- Ir2Si in Fm-3m, No. 225: SCAN mean density of states in a window of roughly ±0.2 eV centred on E_F 0.774 states/eV per atom, mean Fermi speed 7.154 10⁵ m/s
- RbCdCl3 in P63/mmc: HSE06+BSE refractive index at 589 nm including excitonic effects 1.837; vs lab value: RbCdCl3 (Pnma): refractive index 1.696 (powder, at 589 nm, middle principal value, grain immersion in white light)
- AlCl7Se in P1, No. 1, at 2 GPa: r2SCAN+D3(BJ) first-shell Se bond distance (max.) 2.164 Å, volumetric strain -10.66 %
- Si3C in P-3m1, +2% uniaxial strain along [11-20]: GFN1-xTB (tight binding) computed band gap 0.00 eV
- Co5Ti in P-62m, No. 189: EAM (force field) bulk modulus 167 GPa
- Sr3As2P in P-62m: PET-OMAD-S (machine-learned potential) elastic stiffness c44 30.26 GPa, maximum zone-centre vibrational frequency of the computational cell 388.0 1/cm, isotropic Poisson ratio (VRH) 0.258, longitudinal sound velocity v_l (polycrystalline) 4.222 km s⁻¹, polycrystalline transverse sound velocity 2.412 km s⁻¹, θ_D^el 259.7 K
- At3BrN4Zr4 in Fmm2, No. 42: r2SCAN+D3(BJ) V/N 24.7 Å³/atom
- Pt6Si4Ta in P-6m2, No. 187: DFT (r2SCAN) (remark: without LO-TO splitting) top zone-centre optical mode 468 1/cm
- CdMgMoO6Zn in R3, No. 146: DFT (r2SCAN) lowest optical-branch frequency at the BZ center (negative for an imaginary mode) 71.06 1/cm, relative permittivity ε_r (electronic contribution, averaged over directions) 5.201, isotropically averaged refractive index n(λ → ∞) 2.280, linear birefringence (e-ray index minus o-ray index) -0.044
- Al2NiRh in Fm-3m, No. 225: hybrid DFT (HSE06) mean density of states in a window of roughly ±0.2 eV centred on E_F 0.432 states/eV per atom, mean Fermi speed 7.240 10⁵ m/s
- Au2GeZn in Fm-3m, No. 225: DFT (r2SCAN) mean density of states in a window of roughly ±0.2 eV centred on E_F 0.433 states/eV per atom, mean Fermi speed 9.397 10⁵ m/s, intraband plasma frequency ω_p (isotropic average) 8.287 eV, direction-averaged ρλ 7.561 10⁻¹⁶ Ω m²
- YRu2GeSi in I4mm: MACE-MPA-0 (machine-learned potential) G_H 63.34 GPa, Hill-averaged Young's modulus 162.5 GPa, elastic stiffness c11 201.2 GPa, elastic stiffness c12 86.54 GPa, elastic stiffness c13 84.53 GPa, elastic stiffness c33 207.4 GPa
- YNb2Ni2 in I4/mmm: r2SCAN+rVV10 computed band gap 0.00 eV
- Ge2Pt3 in P-3m1, No. 164: DFT-PBEsol (remark: doubtful: the cells may differ in a second way, such as a distortion that only some of them made, so their differences needn't come from the stated change) ρλ along the c-axis 12.44 10⁻¹⁶ Ω m²
- Lu2ZrN3 in P-3m1: hybrid DFT (HSE06) computed band gap 0.00 eV
- Ta5Hg in P4/mmm, on the lattice of Zr5Hg: hybrid DFT (HSE06) computed band gap 0.00 eV
- Mo2V3 in I4/mmm, No. 139: DFT-PBEsol (remark: without LO-TO splitting) top zone-centre optical mode 296 1/cm
- AsP2SeY4 in P2/m, No. 10, +0.75% biaxial strain in the (001) plane: DFT (r2SCAN) unit cell dimension a 7.066 Å, lattice constant b 4.079 Å, c-axis length 7.008 Å, density ρ 4.986 g/cc, ⟨d_NN⟩ 2.843 Å, d_min(Se–first shell) 2.936 Å
- LaNO2Y2 in P-3m1, No. 164, on the lattice of LaSc2NO2: DFT (r2SCAN) ρ(300 K) 12.1 μΩ·cm
- Ga2HfNi4Y in P-6m2, No. 187: AM05 computed band gap 0.00 eV
- CdGa6W3Zn2 in Fmmm, No. 69: DFT-PBEsol V/N 15.0 Å³/atom
- BaAl2Se2Te2 in Cccm, +2% uniaxial strain along [100]: DD-r2SCANH+SOC computed smallest direct gap 3.926 eV
- ordered YRh2Al0.5Ga1.5 in Amm2, No. 38: DFT (LDA) mean density of states in a window of roughly ±0.4 eV centred on E_F 0.484 states/eV per atom
- TaV in Cmmm, No. 65: DFT (r2SCAN) formation energy per atom 0.09 eV per atom